tetragonal FrCsKNbO<sub>4</sub> [I-4, No. 82] by vdW-DF-cx -> volume 24 Å³ per atom
Cd4HgSe2Te3 [R3m] by DFT (r2SCAN) -> volume 33 Å³ per atom
orthorhombic BaMg<sub>2</sub>Ga<sub>6</sub> [Immm, No. 71] by DFT (PBEsol) -> volume 22 Å³ per atom
beta-silicon nitride [P6<sub>3</sub>/m, No. 176] by DFT (r2SCAN) -> volume 10 Å³ per atom [measured: volume = 10.40 Å³/atom (295 K, diffraction)]
Au4Ag3 [Immm] by DFT (PBEsol) -> volume 17 Å³ per atom
SmRhO3 [Pnma] by DFT (PBEsol) -> volume 12 Å³ per atom [measured: volume = 11.81 Å³/atom (294 K, diffraction)]
triclinic CdVO<sub>3</sub> [P-1, No. 2] by HSE06+D3(BJ) -> volume 14 Å³ per atom [measured: CdVO3 (Pnma): volume = 13.39 Å³/atom (diffraction)]
rhombohedral BaCu<sub>4</sub>P<sub>2</sub> [R-3m, No. 166] by DFT (r2SCAN) -> volume 17 Å³ per atom
MgHg2ZnTe4 [P-4m2] by DFT (PBEsol) -> volume 32 Å³ per atom
hexagonal diamond (carbon) by TPSS -> volume 6 Å³ per atom [measured: volume = 5.56 Å³/atom (diffraction)]
trigonal PtSSe [P-3m1, No. 164] by rev-vdW-DF2 -> volume 20 Å³ per atom
monoclinic Al<sub>2</sub>Si<sub>2</sub>TeSe [P2/m, No. 10] by r2SCAN+rVV10 -> volume 25 Å³ per atom